ZnWO4 (space group P2/c)
functional: RPBE
remark: it relaxed far from the starting structure
volume: 14.9 Å³ per atom
lab value: volume 11.07 Å³/atom (293 K, diffraction)

Fe4 O5 (space group Cmcm)
functional: vdW-DF3-opt2
volume: 9.6 Å³ per atom
lab value: volume 9.94 Å³/atom (diffraction)